Simulation summary

* Ti₂RuAl (#123): GGA-PBEsol density of states within about 0.2 eV of the Fermi level 0.919 states/eV per atom, mean Fermi velocity 2.665 10⁵ m/s
* α-Ti: rev-vdW-DF2 volume 17.1 Å³/atom; vs experimental value: volume = 17.66 Å³/atom (diffraction)
* PdCuAl₄ (#123): GGA-PBE volume 17.0 Å³/atom
* Na₂O (#224): PET-OMat-S (machine-learned potential) volume 21.5 Å³/atom; vs experimental value: Na2O (Fm-3m): volume = 14.25 Å³/atom (diffraction)
* SnSSe, 2D form, in-plane strain: +3%, biaxial: PET-OMAD-S (machine-learned potential) energy relative to the unstrained cell 17.04 meV/atom, mean in-plane stress, positive in tension 2.122 N/m
* PtAuNi₂Si₂ (#156): PET-OMAD-S (machine-learned potential) volume 13.6 Å³/atom
* monoclinic NaOH, +2.25% isotropic strain within the (010) plane: GGA-PBEsol mean electron effective mass 0.47 m_e
* WTeO₆ (#148), +2% isotropic strain within the (0001) plane: GGA-PBE energy relative to the unstrained cell 2.659 meV/atom, mean in-plane stress, positive in tension 2.060 GPa
* Nb₄C₂PS (#187): PW91 density of states within about 0.2 eV of the Fermi level 0.428 states/eV per atom
* TaPtS₂Se₂ (#12): r2SCAN+rVV10 mean distance from the Ta site to its 6 nearest neighbours 2.541 Å
* La₂ScTiO₆ (#123): GGA-PBEsol formation energy -3.37 eV/atom
* rhombohedral SbI₃ (#148): HSE06@PBE theoretical band gap 2.58 eV; vs experimental value: band gap = 2.3 eV